Simulation summary

crystal	symmetry	system	functional	atomic volume [A^3/atom]	experimental value
24R-SiC	-	-0.5% (0001) biaxial strain	Vashishta (force field)	10	unstrained SiC (24-layer polytype, R3m): volume = 10.37 Å³/atom (diffraction)
TaNbC2	P-6	-1% biaxial strain in the (10-10) plane	PET-OMAD-S (machine-learned potential)	12	-
tetragonal Br6 Cd1 Cs2 Pb1	P4/mmm	pressurized to 1.5 GPa	PET-OMat-S (machine-learned potential)	37	-
monoclinic Al2 Ga1 In1 N4	Cm	-1.6% (001) biaxial strain	PET-OMAD-S+D3(BJ) (machine-learned potential)	11	-
tetragonal Al1 Mo6 Pt1	P-4m2	+1.5% [100] uniaxial strain	PBEsol	15	-
FeSi-type RuSi	P213	+3% [111] uniaxial strain	vdW-DF-cx	13	-
CrSe2	P-3m1	-	rVV10	21	-
tetragonal Cu1 La1 O4 Sr1	I4mm	-1.5% (001) biaxial strain	PET-MAD-S 1.6 (machine-learned potential)	13	-
GeSiC2	P63mc	-	revPBE+D3	11	-
orthorhombic Al3 B5 N8	Amm2	-	PBEsol+D3(BJ)	10	-
tetragonal Co1 Ni3 Si8	P4/mmm	-	PBE	13	-
tetragonal Al1 Ga1 In2 P4	I-4	+1% (100) biaxial strain	GFN1-xTB (tight binding)	24	-